GGA-PBEsol gives the (001) surface plane of beta-SnF2 [No. 19] (12.4 Å thin film) (remark: doubtful: the cells may differ in a second way, such as a distortion that only some of them made, so their differences needn't come from the stated change) a mean distance to the nearest neighbour of 2.089 Å, a distance between the film's outermost nuclei of 11.49 Å and a shortest distance between two atoms of 2.084 Å.

PW91 predicts that the (001) surface plane of stishovite (SiO2) (6.7 Å thin film) has a calculated band gap of 2.3 eV. When bulk SiO2 (P42/mnm) is measured, the optical gap is 8.75 eV (single crystal, 290 K, optical absorption threshold).

GGA-PBE predicts that the (100) surface plane of beta-Ga2O3 [No. 12] (17.9 Å thin film) has an ionization potential of 7.0 eV.

r²SCAN gives BaCu2O2 [I41/amd] a density of 5.970 g/cm³, a mean distance to the nearest neighbour of 1.992 Å, a lattice constant a of 5.726 Å, a lattice constant c of 10.06 Å and a mean distance from Ba to its 2 nearest neighbours of 2.626 Å. When it is measured, a = 5.722, c = 10.064 Å (diffraction).

GGA-PBE predicts that a Cl_S center in hafnium sulfide Hf2S [No. 63] (-0.75% (11-20) epitaxial strain, dopant fraction 1/8) has a density of states within about 0.4 eV of the Fermi level of 0.476 states/eV per atom.

LDA predicts that Hf2ZrSTe3Se2 [No. 8] has a density of states within about 0.4 eV of the Fermi level of 0.229 states/eV per atom.

PBEsol+D3 gives the (11-20) surface plane of ordered Hg0.5Zn0.5Te [No. 160] (11.1 Å thin film) a calculated smallest direct gap of 0.893 eV.

GGA-PBEsol gives the (010) surface plane of ordered PtGe0.5Si0.5 [No. 26] (18.0 Å thin film) a work function of 4.7 eV.

GGA-PBE gives the (11-20) surface plane of gallium selenide GaSe [No. 194] (9.6 Å thin film) a mean distance to the nearest neighbour of 2.693 Å, a distance between the film's outermost nuclei of 7.634 Å and a shortest distance between two atoms of 2.551 Å.

EAM (force field) predicts that the (110) surface of CuAl4 [Immm] (9.0 Å film) has a surface energy of 1.0 J/m2.

WC predicts that the (11-20) surface plane of lithium cobalt oxide LiCoO2 [No. 186] (7.1 Å thin film) (remark: doubtful: it includes the strain energy of another functional's geometry) has a surface energy of 2.4 J/m2.

GGA-PBEsol predicts that ordered In0.75Al0.25P0.25As0.75 [No. 156] has a calculated widest gap near the Fermi level of 0.251 eV and a calculated gap between filled and empty levels of 0.251 eV.

GGA-PBEsol predicts that a neutral v_C center in Ba2Li2CS [No. 187] (24-atom host supercell) (remark: doubtful: the moment doesn't fit the electron count, so bands are partly filled on this k-mesh) has a net spin moment of the cell of 1.435 μB and a largest spin moment on one atom of 0.026 μB.

GGA-PBE gives a P_O center (3-fold site) in monoclinic HfO2 (1 of 16 replaced) a lattice constant a of 5.210 Å, a lattice constant b of 5.333 Å, a lattice constant c of 5.249 Å, a mean distance from the doped site to its 3 nearest neighbours of 2.524 Å and a change in volume per atom of 2.186 %.

GGA-PBE gives Hf substituting for Zr in CoZrP2 [P4/nmm] (12.5% Hf) a density of states within about 0.4 eV of the Fermi level of 0.619 states/eV per atom.

GGA-PBE predicts that the (001) surface plane of tungsten molybdenum silicide WMo2Si6 [No. 21] (19.7 Å thin film) has a work function of 4.2 eV.